{"compound": "CoPdHf3Si4", "space_group": "Cm", "method": "HSE06", "computed Eg [eV]": 0.00}
{"compound": "Sr3Zn3Ga", "space_group": "P-1", "system": "(110) surface, 8.4 Å film", "method": "HSE06", "computed Eg [eV]": 0.00}
{"compound": "ordered Si1.5Ge0.5C", "space_group": "Pmn2_1", "method": "HSE06", "computed Eg [eV]": 0.00}
{"compound": "Mg2Ru2Sn", "space_group": "P4/mbm", "method": "PBEsol+DMFT", "computed Eg [eV]": 0.00}
{"compound": "BaZn2InSn (100) surface", "space_group": "P4/nmm", "system": "9.3-Å-thick slab", "method": "HSE06", "computed Eg [eV]": 0.00}
{"compound": "EuIrSn2", "space_group": "Cmcm", "system": "(001) surface, 7.5 Å film", "method": "HSE06", "computed Eg [eV]": 0.00}
{"compound": "Hf3Cr3AsP2", "space_group": "P-62m", "method": "HSE06", "computed Eg [eV]": 0.00}
{"compound": "CoNi4Cu3 (11-20) surface", "space_group": "P3m1", "system": "4.9-Å-thick slab", "method": "r2SCAN", "computed Eg [eV]": 0.00}
{"compound": "Mg2ScZn", "space_group": "I4/mmm", "system": "(100) surface, 11.3 Å film", "method": "HSE06", "computed Eg [eV]": 0.00}
{"compound": "ordered In0.8Ga0.2P0.6As0.4 (100) surface", "space_group": "Imm2", "system": "8.3-Å-thick slab", "method": "HSE06", "computed Eg [eV]": 1.89}
{"compound": "HfTi3CrN4", "space_group": "Cm", "method": "r2SCAN", "computed Eg [eV]": 0.00}
{"compound": "RbSnInCl6", "space_group": "P312", "method": "HSE06", "computed Eg [eV]": 3.83}
{"compound": "PrMnSi (100) surface", "space_group": "P4/nmm", "system": "3.9-Å-thick slab", "method": "PBEsol+DMFT", "remark": "4f levels left out", "computed Eg [eV]": 0.00}
{"compound": "AlB2-type GdB2", "method": "HSE06", "computed Eg [eV]": 0.00}
{"compound": "ordered Nb2CSi0.5Ge0.5 (11-20) surface", "space_group": "P-6m2", "system": "4.8-Å-thick slab", "method": "HSE06", "computed Eg [eV]": 0.00}
{"compound": "Y2ZnIn (110) surface", "space_group": "Fm-3m", "system": "7.7-Å-thick slab", "method": "LDA", "computed Eg [eV]": 0.00}
{"compound": "RhPt4Al5 (101) surface", "space_group": "P4/m", "system": "8.5-Å-thick slab", "method": "r²SCAN+SOC", "computed Eg [eV]": 0.00}
{"compound": "ordered Zr0.25Ti0.75PtPd2", "space_group": "I4/mmm", "method": "HISS", "computed Eg [eV]": 0.00}
{"compound": "Nb2WRuO8", "space_group": "Cmmm", "method": "r2SCAN", "computed Eg [eV]": 0.00}
{"compound": "CaLa2Pd", "system": "slab model of the (100) surface, about 11 Å thick, orientation given in the ordered crystal's axes, with barium in place of the outermost calcium", "method": "HSE06", "computed Eg [eV]": 0.00}
{"compound": "MoRu2", "space_group": "C2/m", "method": "PBEsol", "computed Eg [eV]": 0.00}
{"compound": "TlAt (001) surface", "space_group": "Fm-3m", "system": "3.5-Å-thick slab", "method": "r²SCAN+rVV10+SOC", "computed Eg [eV]": 1.49}
{"compound": "LaCuIn (10-10) surface", "space_group": "P-62m", "system": "19.3-Å-thick slab", "method": "HSE06", "computed Eg [eV]": 0.00}
{"compound": "GaSe", "space_group": "C2/m", "system": "ultrathin sheet, 2-layer", "experimental value": "GaSe (monolayer, P-6m2): band gap 3.5 eV (monolayer, film, scanning tunnelling spectroscopy)", "method": "rev-vdW-DF2", "computed Eg [eV]": 1.52}